DFT results

## TiSnPb2O6 in Fm-3m, #225, (001) plane strained biaxially by -1.5%
r²SCAN0 results
calculated band-gap energy: 5.23 eV

## CoFeCeGe2 in I-4m2, #119, (001) plane strained biaxially by -1%
DFT-PBEsol results
strain energy per atom: 2.888 meV per atom
average in-plane stress (tensile positive): -2.600 GPa

## hcp Cu, (10-10) plane strained biaxially by +2.25%
LDA (VWN) results
N(E) within ~0.2 eV of E_F: 0.328 states/eV per atom
mean magnitude of the group velocity on the Fermi surface: 9.750 10⁵ m/s

## W2SSe3 in P3m1, #156, [1-100] axis strained uniaxially by -0.5%
HSE06@PBE results
calculated band-gap energy: 1.23 eV

## GaF3 in R-3c, #167
DFT (r2SCAN) results
a: 4.927 Å
density: 4.563 g/cm3
lab value: a = 5.012, c = 12.99 Å (293 K, diffraction), density = 4.47 g/cm³ (trigonal, heated in F2 at 630 C)

## Cd5S2SeTe2 in R3m, -1.5% uniaxial strain along [0001]
DFT (LDA) results
strain energy per atom: 1.206 meV per atom
uniaxial stress (tension positive): -0.895 GPa

## NbSbI in P3m1
PBE+D3(BJ) results
N(E) within ~0.2 eV of E_F: 0.871 states/eV per atom
mean magnitude of the group velocity on the Fermi surface: 3.411 10⁵ m/s

## MnPdCoFe in Pmmm, #47
SevenNet-l3i5 (machine-learned potential) results
remark: doubtful: it relaxed to a cell whose proportions differ from the given one's by over 8%
G_H: 42.35 GPa
polycrystalline Young's modulus (Hill): 117.0 GPa
Hill-averaged Poisson ratio: 0.381
longitudinal sound velocity v_l (polycrystalline): 5.054 km s⁻¹
transverse wave speed c_T in a polycrystalline solid: 2.216 km s⁻¹
Debye temperature from elastic wave velocities: 314.4 K

## FeMnTa in Amm2, #38, [100] axis strained uniaxially by -2%
DFT-PBEsol results
atomic volume: 12.4 Å3/atom

## NiCo2Cu in Pmm2, #25
vdW-DF-C09 results
heat of formation: 0.10 eV atom⁻¹

## w-BN in P63mc, #186, [0001] axis strained uniaxially by -3%
PBEsol+D3(BJ) results
average electron effective mass: 0.40 mₑ

## ZnCd2BeSe4 in Pm, #6
MACE-MPA-0 (machine-learned potential) results
G_H: 19.81 GPa
polycrystalline Young's modulus (Hill): 52.68 GPa

## Sr2ZrNbO6 in P4/mmm
PET-OMat-S (machine-learned potential) results
atomic volume: 14.1 Å3/atom

## AlInScN3 in Imm2, #44
DFT-PBEsol results
calculated minimum direct band gap: 2.043 eV

## Ga3Nb3N8 in Pm, +2% biaxial strain in the (100) plane
DFT-PBE results
atomic volume: 14.6 Å3/atom

## Ru6MoTi in P-6m2, #187, (11-20) plane strained biaxially by -0.8%
DFT-PBEsol results
N(E) within ~0.2 eV of E_F: 1.226 states/eV per atom
strain energy per atom: 2.803 meV per atom
average in-plane stress (tensile positive): -3.867 GPa

## AlGa2As3 in P3m1, #156, (0001) plane strained biaxially by -1.5%
PET-OMAD-S+D3(BJ) (machine-learned potential) results
strain energy per atom: 4.933 meV per atom
average in-plane stress (tensile positive): -2.434 GPa

## Al3InO6 in R3, #146
PW91 results
calculated minimum direct band gap: 3.592 eV

## GeS in R3m, #160
DFT-PBE results
G_H: 27.87 GPa
polycrystalline Young's modulus (Hill): 67.29 GPa
C11: 105.5 GPa
C12: 28.10 GPa
C13: 23.35 GPa

## LiAlTe2 in R-3m
DFT (r2SCAN) results
calculated minimum direct band gap: 0.985 eV

## Pt3CoSi8 in Cmmm, #65, [001] axis strained uniaxially by -1.5%
MACE-MPA-0 (machine-learned potential) results
strain energy per atom: 0.944 meV per atom
uniaxial stress (tension positive): -1.271 GPa

## Hf3Zr3N8 in Imm2, #44
DFT-PBE results
K_0: 209 GPa

## GaNaS2 in I-42d, #122
DFT-PBEsol results
atomic volume: 22.4 Å3/atom

## antifluorite Be2C
DFT (r2SCAN) results
calculated band-gap energy: 1.52 eV